Calculated properties

Task: estimate the MACE-MPA-0 (machine-learned potential) result for Ti5Cu in P4/mmm.
Answer: volume 16 Å³/atom

Task: estimate the mBEEF result for BiNaK2 in #216.
Answer: volume 35 Å³/atom

Task: estimate the MS-PBEl result for VMgSi in #129 (P = 4 GPa).
Answer: volume 16 Å³/atom

Q: What does AM05 give for InCu2LaO4 in #164 (+3% (0001) biaxial strain)?
A: The volume is 17 Å³/atom.

Task: estimate the HSE06 result for MgAg2SnSSe3 in Cm.
Answer: volume 27 Å³/atom

Task: estimate the MS0 result for Ca4Sr2Te3Se3 in #12.
Answer: volume 31 Å³/atom

Q: What does HISS give for Ir2HfSc in #12?
A: The volume is 17 Å³/atom.

Task: estimate the HSE06 result for CaC2N2Se2 in #15 (+2.4% uniaxial strain parallel to [010]).
Answer: volume 19 Å³/atom

Q: What does rVV10 give for Hf2TiS3Se3 in P3m1?
A: The volume is 23 Å³/atom.

In experiments on SrO2 (I4/mmm), the volume is 13.76 Å³/atom (diffraction).
Q: What does BLYP+D3(BJ) give for strontium peroxide (SrO2) in #15?
A: The volume is 15 Å³/atom.

Q: What does LDA give for ordered Sc0.5In0.5N in #166 (+0.8% (0001) biaxial strain)?
A: The volume is 12 Å³/atom.

Q: What does MACE-MPA-0 (machine-learned potential) give for TiCu2Ag2Se4 in #121?
A: The volume is 23 Å³/atom.

Task: estimate the PET-OMat-S (machine-learned potential) result for Cr2Tl in I4/mmm.
Answer: volume 17 Å³/atom

Task: estimate the PET-OMAD-S (machine-learned potential) result for MgCs2Br4 in #139.
Answer: volume 36 Å³/atom

Task: estimate the r2SCAN result for Al2B3N4P in #44.
Answer: volume 9 Å³/atom

Q: What does r2SCAN give for MgBeGe2P4 in I-4 (-2.4% biaxial strain in the (001) plane)?
A: The volume is 19 Å³/atom.

Task: estimate the LDA result for Sc2CuO in #160 (+3% (0001) biaxial strain).
Answer: volume 14 Å³/atom

Q: What does PET-MAD-S 1.6 (machine-learned potential) give for InZnZrHf in #139 (P = 10 GPa)?
A: The volume is 18 Å³/atom.

Q: What does PBEsol give for InHf4GeN2 in #187?
A: The volume is 16 Å³/atom.

Q: What does r2SCAN give for V2NbSiC4 in #156?
A: The volume is 12 Å³/atom.

Task: estimate the PBEsol result for Sr2AgSn in C2.
Answer: volume 32 Å³/atom

Q: What does r2SCAN+SOC give for In2Cu3Sc2 in #166?
A: The volume is 18 Å³/atom.

Q: What does MS2 give for Na2HgSiSe4 in I-42m?
A: The volume is 28 Å³/atom.

Q: What does vdW-DF-cx give for GaSF in #156?
A: The volume is 20 Å³/atom.

Q: What does r2SCAN give for GaSc2Au in Fm-3m?
A: The volume is 19 Å³/atom.

Q: What does r2SCAN give for AlAg2Lu in #225?
A: The volume is 19 Å³/atom.

Q: What does SG4 give for VP2 in C2/m?
A: The volume is 13 Å³/atom.

Q: What does optB88-vdW give for InLaAg2Si in #107?
A: The volume is 22 Å³/atom.

Task: estimate the r2SCAN result for Ca2SiGe3O10 in P-1.
Answer: volume 11 Å³/atom

Q: What does HSEsol give for Ta2NbTiN4 in Pmm2?
A: The volume is 10 Å³/atom.

In the lab, unstrained Ag3PS4 (Pmn21) shows a volume of 21.32 Å³/atom (diffraction).
Task: estimate the CAM-B3LYP result for silver tetrathiophosphate (Ag3PS4) in #215 (+0.5% (111) biaxial strain).
Answer: volume 23 Å³/atom

Q: What does r2SCAN give for ordered CuS0.5Te0.5 in #115?
A: The volume is 21 Å³/atom.